## CsLi2(OH)3 [P21/m], (10-1) surface
r2SCAN results
surface energy γ: 0.2 J/m2

## TiFePt₂ [P4/mmm, tetragonal], (101) slab
r2SCAN results
vacuum work function: 4.6 eV

## triclinic nickel(II) metavanadate
r2SCAN+U results
shear modulus: 61.1 GPa
E: 154 GPa

## Tb₃Cu₄Sn₄ [Immm, orthorhombic]
r2SCAN+rVV10 results
shear modulus: 55 GPa
E: 138 GPa

## Y2O2Te [I4/mmm]
diffusion Monte Carlo on cohesion (with LDA's fixed nodes) results
cohesive energy E_coh from diffusion quantum Monte Carlo: 6.57 eV atom⁻¹

## Sr₃SbBO₃ [P6₃/mmc, hexagonal]
r2SCAN results
compression modulus: 57 GPa

## WC-type tantalum mononitride
r2SCAN results
average volume per atom: 11 Å^3/atom
measured: volume = 10.78 Å³/atom (diffraction)

## In₂Te [P4/nmm, tetragonal]
r2SCAN+rVV10 results
crystal density: 6.78 g/cm3
E_compound − E_competing phases: 110 meV/atom
cohesive energy per atom: 2.78 eV atom⁻¹
density of states at the Fermi level: 0.24 per eV per atom
measured: In2Te (phase not stated): density = 6.47 g/cm³

## Sc₆MnSb₂ [P-62m, hexagonal]
r2SCAN results
compression modulus: 68 GPa

## Cu₄Mo₅O₁₇ [P-1, triclinic]
r2SCAN+U+rVV10 results
net magnetization: 0.0 μB/atom

## MnTh₂N₃ [Immm, orthorhombic]
r2SCAN results
crystal density: 10.76 g/cm3
E_compound − E_competing phases: -15 meV/atom
cohesive energy per atom: 6.48 eV atom⁻¹
density of states at the Fermi level: 0.25 per eV per atom
measured: density = 10.796 g/cm³ (from lattice constants)

## NbV₃O₈ [Cm, monoclinic]
r2SCAN+U results
formation energy per atom: -2.6 eV atom⁻¹

## Pt₂Se₃ [R-3m, rhombohedral]
optB86b-vdW results
formation energy per atom: -0.3 eV atom⁻¹

## Cu₄S₃Br [Pmn2₁, orthorhombic], (230) slab
r2SCAN results
surface energy γ: 0.4 J/m2

## Fe₅Ge₂ [C2/m, monoclinic]
r2SCAN results
average volume per atom: 12 Å^3/atom

## Na₆Ti₂O₇ [P2/c, monoclinic]
DD-r2SCANH results
theoretical band-gap energy: 6.9 eV

## 6H-BaTcO₃ [P6₃/mmc, hexagonal]
PET-OMat corrected by r2SCAN results
maximum minus minimum axial CTE (300–1200 K, MD with a DFT-corrected MLIP): 1.5 ppm/°C
magnitude of the average coefficient of linear thermal expansion between 300 and 1200 K: 10.6 ppm/°C

## NaNbO₂ [P6₃/mmc, hexagonal]
the RPA on the volume (on PBEsol's orbitals) results
equilibrium volume V0 within the random phase approximation (RPA): 10.89 Å^3/atom
measured: volume = 11.01 Å³/atom (diffraction)

## Sr₂SiS₄ [P2₁/m, monoclinic]
diffusion Monte Carlo on cohesion (with LDA's fixed nodes, against r2SCAN) results
change in cohesive energy on going from DFT to diffusion QMC: -0.04 eV atom⁻¹

## BaCa₂P₂ [P-3m1, trigonal], (0001) slab
r2SCAN+rVV10 results
surface energy γ: 0.7 J/m2

## SrCoN [P42/mmc], (100) surface
r2SCAN results
surface energy γ: 1.3 J/m2

## CoRh₄Si₂ [R-3m, rhombohedral]
r2SCAN results
net magnetization: 0.0 μB/atom

## CeSiO4 [I41/amd]
HSE06 results
theoretical band-gap energy: 3.2 eV

## HoMn6Sn6 [P6/mmm]
r2SCAN results
remark: 4f moments left out; the magnetic order is undecided
net magnetization: 0.0 μB/atom
measured: saturation moment per atom = 0.2508 μB (10 K, magnetization)